Within r2SCAN+rVV10, NaSiO(OH)3 in P-31c is found to have an incompressibility of 47 GPa.
Within r²SCAN, hexagonal Fr2O9Si4 in P6_3/m is found to have an incompressibility of 101 GPa.
Within r²SCAN, tetragonal Sc4SiTe4 in I4/m is found to have an incompressibility of 41 GPa.
Within r2SCAN+rVV10, triclinic AgCu3In4Te8 in P1 is found to have an incompressibility of 50 GPa.
Within r2SCAN+U, monoclinic cesium titanium trichloride in C2/m is found to have an incompressibility of 16 GPa.
Within r²SCAN, FeSi-type cobalt monosilicide is found to have an incompressibility of 246 GPa. In experiments on it, the bulk modulus is 207 GPa.
Within r²SCAN, Ra3GaN3 in P63/m is found to have an incompressibility of 32 GPa.
trigonal Co3MnSi6 in P-3m1 was studied in r²SCAN, where its incompressibility equals 219 GPa.
Within r²SCAN, tetragonal GaNaTe2 in I-42d is found to have an incompressibility of 24 GPa.
Within r²SCAN, rhombohedral Bi3CsK3LaS8 in R-3m is found to have an incompressibility of 41 GPa.
Within r²SCAN, cubic Pd3Sc4Sn in Im-3m is found to have an incompressibility of 108 GPa.
triclinic Na4O5Sb2 in P-1 was studied in r²SCAN, where its incompressibility equals 41 GPa.
monoclinic copper(I) perrhenate in P2_1/c was studied in r2SCAN+U, where its incompressibility equals 55 GPa. In experiments on CuReO4 (I41cd), the bulk modulus is 26 GPa (295 K, synchrotron X-ray diffraction in a diamond anvil cell with helium).
trigonal Ca2Li2Sn2Te5 in P-3m1 was studied in r2SCAN+rVV10, where its incompressibility equals 40 GPa.
trigonal F2OSr2 in P-3m1 was studied in r²SCAN, where its incompressibility equals 79 GPa.
Ba2OTe in P4/nmm was studied in r2SCAN+rVV10, where its incompressibility equals 41 GPa.
trigonal Ba3N28Si16Y2Zr2 in P3m1 was studied in r²SCAN, where its incompressibility equals 196 GPa.
Within r2SCAN+U+rVV10, Co8AlTi3TcSi16O51 in P1 is found to have an incompressibility of 61 GPa.
Within r2SCAN+rVV10, BaZn3Se4 in P3121 is found to have an incompressibility of 50 GPa.
orthorhombic GeNi3Si5 in Cmce was studied in r²SCAN, where its incompressibility equals 154 GPa.
trigonal CaO6SiTe in P312 was studied in r2SCAN+rVV10, where its incompressibility equals 134 GPa.
K6Li3Al3Sb2As4 in C2/c was studied in r2SCAN+rVV10, where its incompressibility equals 27 GPa.
Within r2SCAN+rVV10, trigonal gadolinium monoxide in P3m1 is found to have an incompressibility of 99 GPa.
Ba2Th2SbAs3 in R-3m was studied in r2SCAN+rVV10, where its incompressibility equals 59 GPa.
Within r²SCAN, rhombohedral Gd13O24Sc3 in R-3 is found to have an incompressibility of 148 GPa.
La2Ti3O9 in I23 was studied in r²SCAN, where its incompressibility equals 79 GPa.
Within r2SCAN+rVV10, rhombohedral Ba5I2O9Ru2 in R-3m is found to have an incompressibility of 47 GPa.
Within r2SCAN+rVV10, orthorhombic HfO3Tl2 in Pnma is found to have an incompressibility of 27 GPa.
monoclinic BiKSTe in P2_1/c was studied in r2SCAN+rVV10, where its incompressibility equals 28 GPa.
Within r2SCAN+U, sarcopside-type Ni3(PO4)2 in P21/c is found to have an incompressibility of 113 GPa.
orthorhombic Al4N3Zr6 in Cmcm was studied in LDA, where its incompressibility equals 162 GPa.
tetragonal GeTeY in P4/nmm was studied in r²SCAN, where its incompressibility equals 60 GPa.